Computed values

In experiments on DyFeO3 (Pnma), the static permittivity is 24.2 (along b, 2 K, LCR meter at 27 kHz). r2SCAN+U, with HSE06's ε∞ gives dysprosium orthoferrite [Pnma] a static dielectric constant κ of 24. r2SCAN0 predicts that CdI2-type cobalt(II) iodide (at the r2SCAN+U+rVV10 geometry) has a calculated E$_{g}$ (direct) of 4.04 eV. PBE0 gives Ba1 Hg1 S2 [Pmc2$_{1}$] (structure from r2SCAN with the rVV10 vdW correction) a calculated E$_{g}$ (direct) of 2.67 eV. revPBE+D3 gives Ba3NiTa2O9 [P-3m1] a local spin moment on Ni of 1.60 μ_B. Experimentally, MnSi (P213) has a = 4.557 Å (cubic). HSEsol predicts that FeSi-type manganese monosilicide has a unit-cell parameter a of 4.650 angstrom. When NaBrO3 (P213) is measured, a = 6.707 Å (295 K). PBEsol gives sodium bromate [P2$_{1}$3] a unit-cell parameter a of 6.681 angstrom. HSE06 gives gamma-CsPbI3 [Pnma] (on the r2SCAN+rVV10 structure) a calculated band gap of 2.4 eV. PBE+D3 gives corundum-type Mg$_{4}$Ta$_{2}$O$_{9}$ a formation energy from the elements of -2.9 eV atom⁻¹. When Mg(OH)2 (P-3m1) is measured, the formation enthalpy is -924.7 kJ/mol (trigonal, 298 K). rVV10 predicts that brucite magnesium hydroxide [P$\bar{3}$m1] has a formation energy from the elements of -1.9 eV atom⁻¹. In the lab, MgF2 (P42/mnm) shows a bulk modulus of 101.5 GPa (rutile, single crystal, 293 K, adiabatic, Hill average from single-crystal constants, ultrasonic pulse). r2SCAN, Reuss's bound at 300 K predicts that rutile MgF2 [P42/mnm] has a compression modulus of 99 GPa. When CuAlS2 (I-42d) is measured, a = 5.32, c = 10.43 Å (chalcopyrite, 298 K). RPBE gives chalcopyrite copper aluminum disulfide a unit-cell parameter a of 5.398 angstrom and a unit-cell edge length c of 10.640 angstrom. Experimentally, CaMg(CO3)2 (R-3) has a bulk modulus of 94.8 GPa (Voigt-Reuss-Hill average of ultrasonic constants). r2SCANh, Reuss's bound, as under hydrostatic pressure predicts that dolomite (calcium magnesium carbonate) has a compression modulus of 96 GPa. BLYP gives thallium bismuth sulfide [R$\bar{3}$m] a formation energy from the elements of -0.4 eV atom⁻¹. r2SCAN+rVV10, corrected for spin-orbit coupling predicts that RbPb2Cl5 [P21/c] has a formation energy from the elements of -1.6 eV atom⁻¹. LDA predicts that KBOC [R3m] has a formation energy from the elements of -2.7 eV atom⁻¹. Experiment gives Ir (Fm-3m) a volume of 14.15 Å³/atom (diffraction). r2SCAN gives fcc iridium a cell volume per atom of 14 Å³ per atom.